At the PBE level, the (010) facet of MoSi$_{2}$C$_{3}$ (Imm2, #44) (slab thickness = 4.8 Å) shows a work function Φ of 5.32 eV.
At the PBE level, the (010) surface of VWGe2Si2 (Cmmm) (4.0 Å film) shows a work function Φ of 4.45 eV.
At the LDA level, the (111) facet of Ca$_{3}$Sr (Pm$\bar{3}$m, #221) (slab thickness = 9.7 Å) shows a work function Φ of 1.65 eV.
At the PBE level, the (001) facet of Ta$_{2}$HfSi$_{6}$ (C222, #21) (slab thickness = 13.3 Å) shows a work function Φ of 4.26 eV.
According to PBEsol, the (010) facet of Al$_{6}$As$_{3}$SbP$_{2}$ (Cm, #8) (slab thickness = 6.0 Å) (remark: doubtful) has a work function Φ of 5.03 eV.
According to LDA, the (0001) facet of trigonal Te (P3$_{1}$21, #152) (slab thickness = 9.9 Å) has a work function Φ of 4.63 eV. In the lab, Te (P3121) shows a work function of 4.95 eV.
At the PBE level, the (101) facet of KNi$_{2}$S$_{2}$ (I4/mmm, #139) (slab thickness = 7.3 Å) shows a work function Φ of 4.18 eV.
According to optB88-vdW, the (010) surface of NiAl2 (P21/m) (5.6 Å film) has a work function Φ of 4.08 eV.
According to LDA, the (111) facet of Cu3Au-type ZrIr$_{3}$ (slab thickness = 9.2 Å) has a work function Φ of 4.76 eV.
According to revPBE, the (110) facet of MnCo$_{2}$Pd (P4mm, #99) (slab thickness = 7.8 Å) has a work function Φ of 4.35 eV.
At the PBE level, the (100) facet of La$_{2}$Sb (I4/mmm, #139) (slab thickness = 4.7 Å) shows a work function Φ of 2.73 eV.
At the PBE level, the (110) facet of CoAuSi$_{2}$ (Pmc2$_{1}$, #26) (slab thickness = 9.0 Å) shows a work function Φ of 4.85 eV.
At the LDA level, the (11$\bar{2}$0) facet of RuIrSi$_{4}$ (R$\bar{3}$m, #166) (slab thickness = 7.7 Å) shows a work function Φ of 4.93 eV.
At the RPBE level, the (100) facet of RuSeTe (Pmn2$_{1}$, #31) (slab thickness = 3.9 Å) shows a work function Φ of 4.51 eV.
At the PBE level, the (110) facet of NiCuAl$_{2}$ (P4/mmm, #123) (slab thickness = 8.2 Å) shows a work function Φ of 4.70 eV.
At the PBE level, a 2D sheet of BiNbC$_{2}$ (R3m, #160) (2 layers thick) (remark: doubtful: the k-points may have missed a band edge, or a crossing of bands) shows a work function Φ of 5.68 eV.
According to rSCAN, the (100) surface of BaCu2S2 (I4/mmm) (5.8 Å film) has a work function Φ of 3.59 eV.
According to PBE+D3(BJ), a 2D sheet of Td-WTe$_{2}$ (1-layer) has a work function Φ of 4.41 eV. In the lab, WTe2 (Pmn21) shows a work function of 4.9 eV ((001) face, laser ARPES).
At the r2SCAN level, a slab model of the (100) surface of RuCo$_{2}$ (~9 Å thick ({10-12} of the parent hexagonal lattice)) (remark: doubtful) shows a work function Φ of 4.40 eV.
At the PBEsol level, a slab model of the (0001) surface of Ti$_{3}$Pb (thickness ≈ 10 Å, In substituted for the outermost Pb) shows a work function Φ of 4.39 eV.
According to PBE, the (11$\bar{2}$0) facet of CrSi (P6$_{3}$/mmc, #194) (slab thickness = 8.3 Å) has a work function Φ of 4.80 eV. Experimentally, CrSi (P213) has a work function of 3.47 eV (298 K).
According to PBE, a (100) film of PdPtS2 (about 9 Å thick ({101} on the underlying tetragonal axes), with Te for the outermost S) has a work function Φ of 4.75 eV.
According to PBE, the (11$\bar{2}$0) facet of Pb$_{4}$S$_{3}$Se (R$\bar{3}$m, #166) (slab thickness = 6.3 Å) has a work function Φ of 4.15 eV.
At the PBE level, a sheet of TiSnS4 (P2/m) (2 layers) (remark: doubtful) shows a work function Φ of 6.36 eV.
At the PBEsol level, the (100) surface of TiPdSi2 (Pmn21) (3.9 Å film) shows a work function Φ of 4.61 eV.
At the PBEsol level, the (11$\bar{2}$0) facet of PdTeSe (P3m1, #156) (slab thickness = 7.8 Å) shows a work function Φ of 4.75 eV.
At the PBEsol level, the (100) facet of VW$_{3}$Ge$_{2}$Si$_{6}$ (C2/m, #12) (slab thickness = 11.8 Å) shows a work function Φ of 4.51 eV.
At the r2SCAN level, a (110) film of SnSe (about 11 Å thick, with Te for the outermost Se) (remark: doubtful: the k-mesh, or the interpolation on it, may be too coarse) shows a work function Φ of 4.32 eV.
At the PBEsol level, the (10$\bar{1}$0) facet of 1T-NiTe$_{2}$ (slab thickness = 6.7 Å) shows a work function Φ of 5.00 eV. In experiments on NiTe2 (P-3m1), the work function is 4.5 eV (single crystal, (0001) face, 300 K, low-energy cutoff in two-photon photoemission).
According to PBEsol, the (11$\bar{2}$0) facet of PtNiCuAl$_{2}$ (P3m1, #156) (slab thickness = 4.1 Å) has a work function Φ of 4.65 eV.
According to PBE, the (001) surface of W3Ge2Si4 (C2/m) (9.0 Å film) has a work function Φ of 4.15 eV.
According to rVV10, a slab model of the (001) surface of FeSb$_{2}$ (approximately 8 Å thick) has a work function Φ of 4.47 eV.